{"compound": "3R-NbSe2", "space_group": "R3m", "method": "AM05", "density of states within about 0.2 eV of the Fermi level [states/eV per atom]": 0.850, "mean Fermi velocity [10⁵ m/s]": 2.701}
{"compound": "CoNiGeSi", "space_group": "Pm", "system": "-2.4% uniaxial strain along [100]", "method": "r2SCAN", "density of states within about 0.2 eV of the Fermi level [states/eV per atom]": 0.274}
{"compound": "Ag2CuSn", "space_group": "Pmn21", "system": "-1% biaxial strain in the (001) plane", "method": "r2SCAN", "density of states within about 0.2 eV of the Fermi level [states/eV per atom]": 0.255, "energy relative to the unstrained cell [meV/atom]": 1.283, "mean in-plane stress, positive in tension [GPa]": -1.126}
{"compound": "IrRh", "space_group": "P4/mmm", "method": "LDA", "density of states within about 0.2 eV of the Fermi level [states/eV per atom]": 1.177, "mean Fermi velocity [10⁵ m/s]": 5.873}
{"compound": "C3Si2Sn3", "space_group": "Amm2", "system": "at 9 GPa", "method": "LAK", "density of states within about 0.2 eV of the Fermi level [states/eV per atom]": 0.338}
{"compound": "BiNbTe4", "space_group": "P-6m2", "system": "on the lattice of BiVTe4", "method": "LDA", "density of states within about 0.2 eV of the Fermi level [states/eV per atom]": 0.819}
{"compound": "CGeSiSn", "space_group": "P3m1", "system": "-2.4% uniaxial strain along [11-20]", "method": "PBE", "density of states within about 0.2 eV of the Fermi level [states/eV per atom]": 0.080, "energy relative to the unstrained cell [meV/atom]": 5.729, "uniaxial stress, positive in tension [GPa]": -3.914}
{"compound": "B2 HgLa", "method": "PBEsol", "density of states within about 0.2 eV of the Fermi level [states/eV per atom]": 1.369, "mean Fermi velocity [10⁵ m/s]": 3.420, "Drude plasma energy (mean over directions) [eV]": 4.868, "resistivity times mean free path, ρλ (mean over directions) [10⁻¹⁶ Ω m²]": 10.12}
{"compound": "BiMg2Te2", "space_group": "P63/mmc", "method": "PBE+D3(BJ)", "density of states within about 0.2 eV of the Fermi level [states/eV per atom]": 0.805}
{"compound": "NaPb3", "space_group": "P4/mmm", "system": "-2.25% biaxial strain in the (110) plane, other dimensions held", "method": "WC", "remark": "doubtful", "density of states within about 0.2 eV of the Fermi level [states/eV per atom]": 0.499, "mean Fermi velocity [10⁵ m/s]": 5.631}
{"compound": "Se2Zr", "space_group": "I41/amd", "method": "LDA", "density of states within about 0.2 eV of the Fermi level [states/eV per atom]": 0.078}
{"compound": "ordered CrS0.5Se0.5", "space_group": "P3m1", "system": "on the lattice of Mn2SSe", "method": "PW91", "density of states within about 0.2 eV of the Fermi level [states/eV per atom]": 0.716, "mean Fermi velocity [10⁵ m/s]": 2.742, "spin polarisation near the Fermi level [%]": 100, "largest spin moment on one atom [μB]": 3.471}
{"compound": "Bi2MgPb", "space_group": "P4/mmm", "method": "PW91", "density of states within about 0.2 eV of the Fermi level [states/eV per atom]": 0.496, "mean Fermi velocity [10⁵ m/s]": 9.424}
{"compound": "MnNiSe2", "space_group": "P-3m1", "method": "r2SCAN", "remark": "doubtful", "density of states within about 0.2 eV of the Fermi level [states/eV per atom]": 0.114, "spin polarisation near the Fermi level [%]": 98.21, "largest spin moment on one atom [μB]": 3.955}
{"compound": "Al2CoNi2Ti", "space_group": "Amm2", "method": "r2SCAN", "density of states within about 0.2 eV of the Fermi level [states/eV per atom]": 0.595}
{"compound": "FeCoNi", "space_group": "P2/m", "system": "+1.6% uniaxial strain along [001]", "method": "PBEsol", "density of states within about 0.2 eV of the Fermi level [states/eV per atom]": 0.817, "spin polarisation near the Fermi level [%]": -62.72, "largest spin moment on one atom [μB]": 2.696}
{"compound": "CHfN2Zr2", "space_group": "I4mm", "system": "+0.8% biaxial strain in the (001) plane", "method": "PW91", "density of states within about 0.2 eV of the Fermi level [states/eV per atom]": 0.273, "energy relative to the unstrained cell [meV/atom]": 3.070, "mean in-plane stress, positive in tension [GPa]": 4.593}
{"compound": "Ge2SbGaTe5", "space_group": "P3m1", "system": "+2.4% uniaxial strain along [0001]", "method": "r2SCAN", "density of states within about 0.2 eV of the Fermi level [states/eV per atom]": 0.292}
{"compound": "MoN2Nb", "space_group": "P3m1", "system": "at 2 GPa", "method": "PBE", "density of states within about 0.2 eV of the Fermi level [states/eV per atom]": 0.613}
{"compound": "GaIn2P2Sb", "space_group": "P3m1", "method": "r2SCAN", "density of states within about 0.2 eV of the Fermi level [states/eV per atom]": 0.070}
{"compound": "AgAl2SbSn2", "space_group": "P-6m2", "method": "PBEsol", "remark": "doubtful: the k-mesh, or the interpolation on it, may be too coarse", "density of states within about 0.2 eV of the Fermi level [states/eV per atom]": 0.383}
{"compound": "CGe3", "space_group": "P2/m", "method": "r2SCAN", "density of states within about 0.2 eV of the Fermi level [states/eV per atom]": 0.134}
{"compound": "Ge2NiPd", "space_group": "Pmc21", "method": "PBEsol", "density of states within about 0.2 eV of the Fermi level [states/eV per atom]": 0.259}
{"compound": "PW", "space_group": "P-6m2", "system": "on the lattice of NbP", "method": "PBEsol", "density of states within about 0.2 eV of the Fermi level [states/eV per atom]": 0.426, "mean Fermi velocity [10⁵ m/s]": 6.283}
{"compound": "MnNiRhSn", "space_group": "F-43m", "system": "+1% biaxial strain in the (111) plane", "method": "revPBE", "density of states within about 0.2 eV of the Fermi level [states/eV per atom]": 0.743, "mean Fermi velocity [10⁵ m/s]": 4.126, "spin polarisation near the Fermi level [%]": -33.87, "largest spin moment on one atom [μB]": 3.650}
{"compound": "Ti2WAl5", "space_group": "Pmm2", "method": "revTPSS", "density of states within about 0.2 eV of the Fermi level [states/eV per atom]": 0.569}
{"compound": "Co7Mn", "space_group": "Cmm2", "system": "+1% uniaxial strain along [100]", "method": "r2SCAN", "density of states within about 0.2 eV of the Fermi level [states/eV per atom]": 0.927, "spin polarisation near the Fermi level [%]": -70.88, "largest spin moment on one atom [μB]": 3.383}
{"compound": "Fe2Pt3Co3", "space_group": "Cmmm", "system": "at 20 GPa", "method": "LDA", "density of states within about 0.2 eV of the Fermi level [states/eV per atom]": 0.915, "spin polarisation near the Fermi level [%]": -14.20, "largest spin moment on one atom [μB]": 2.647}
{"compound": "AgY", "space_group": "Cmcm", "system": "on the lattice of CaAg", "method": "PBEsol", "density of states within about 0.2 eV of the Fermi level [states/eV per atom]": 1.058, "mean Fermi velocity [10⁵ m/s]": 3.113}
{"compound": "TiCrAlC", "space_group": "P-3m1", "system": "-2% biaxial strain in the (0001) plane", "method": "WC", "density of states within about 0.2 eV of the Fermi level [states/eV per atom]": 0.485, "energy relative to the unstrained cell [meV/atom]": 10.69, "mean in-plane stress, positive in tension [GPa]": -7.183}
{"compound": "Ba2HfNbO6", "space_group": "P4/mmm", "system": "+6.75% shear strain between [001] and [110]", "method": "PBEsol", "density of states within about 0.2 eV of the Fermi level [states/eV per atom]": 0.217, "energy relative to the unstrained cell [meV/atom]": 17.13, "shear stress [GPa]": 5.861}
{"compound": "GdN", "space_group": "Fm-3m", "system": "at 12 GPa", "lab value": "GdN (Fm-3m): ordered moment = 7 μB (film, 79.4 nm, for Gd, SQUID saturation magnetisation)", "method": "PBEsol+U", "density of states within about 0.2 eV of the Fermi level [states/eV per atom]": 0.056, "spin polarisation near the Fermi level [%]": 73.56, "largest spin moment on one atom [μB]": 7.026}